When Al4Ir5Hf in P4/mmm is calculated with HSE06 hybrid DFT, the calculated energy gap is 0.00 eV.
When Pb4N2HCl in R-3m is calculated with r2SCAN meta-GGA, the formation energy per atom is 0.16 eV/atom.
When ZrSeTe in P21/m (at 8 GPa) is calculated with HSE06+D3(BJ), the density of electronic states g(E) within roughly 0.2 eV on either side of the Fermi level is 0.150 states/eV per atom.
We ran MACE-MPA-0 (machine-learned potential) on In3Y9O2 in P-3m1 and found that its compression modulus is 63 GPa.
We ran r2SCAN meta-GGA on PdSn6 in P4/mmm and found that its crystal density is 7.647 g/cm3, its mean nearest-neighbour distance is 2.958 Å, its lattice parameter along the a axis is 4.618 Å, its cell length c is 8.335 Å and its mean radius of the first coordination shell around the tin site is 3.235 Å.
When double perovskite Ba2CdWO6 in Fm-3m is calculated with LDA+U (remark: without LO-TO splitting), the highest Γ-point phonon frequency is 865 cm⁻¹. In experiments on it, the highest zone-centre phonon is 845 cm⁻¹ (powder, Raman).
When B4SbAsP2 in Pm is calculated with HSE06 hybrid DFT, the calculated energy gap is 0.94 eV.
We ran HSE06 hybrid DFT on RuPbO3 in Pnma (under 4 GPa) (remark: doubtful: the cell isn't fully relaxed) and found that its total magnetic moment per atom is 0.40 μ_B/atom.
We ran PBEsol+D3 on POI3 in Pmn2_1 (uniaxially strained by +1% along [001]) (remark: doubtful: it relaxed to a cell whose proportions differ from the given one's by over 8%) and found that its volume is 31.8 Å3/atom.
When C5H5Cl3Ti in P2_1/m (under 1.5 GPa) is calculated with r2SCAN+D3(BJ), the calculated direct band gap is 2.762 eV.
When In3AlP2Sb2 in P3m1 (+0.5% biaxial strain in the (10-10) plane) is calculated with GGA-PBEsol, the calculated energy gap is 0.00 eV.
When Sc4P3S in Cmmm ((100) plane strained biaxially by -0.8%) is calculated with GGA-PBEsol, the density of electronic states g(E) within roughly 0.2 eV on either side of the Fermi level is 0.210 states/eV per atom, the energy relative to the unstrained structure is 1.668 meV/atom and the ⟨σ∥⟩ (tension positive) is -1.805 GPa.
We ran PET-OMat-S (machine-learned potential) on Ta7Ge in I4/mmm and found that its volume is 18.0 Å3/atom.
When ZnMnBaF6 in P312 is calculated with mBEEF, the total magnetic moment per atom is 0.56 μ_B/atom.
When AuCaAs in P-6m2 is calculated with GGA-PBEsol, the density of electronic states g(E) within roughly 0.2 eV on either side of the Fermi level is 0.293 states/eV per atom and the average electron speed at the Fermi level is 4.609 10⁵ m/s.
We ran GGA-PBEsol on Pt3SrB in P4mm (remark: without LO-TO splitting) and found that its highest Γ-point phonon frequency is 561 cm⁻¹.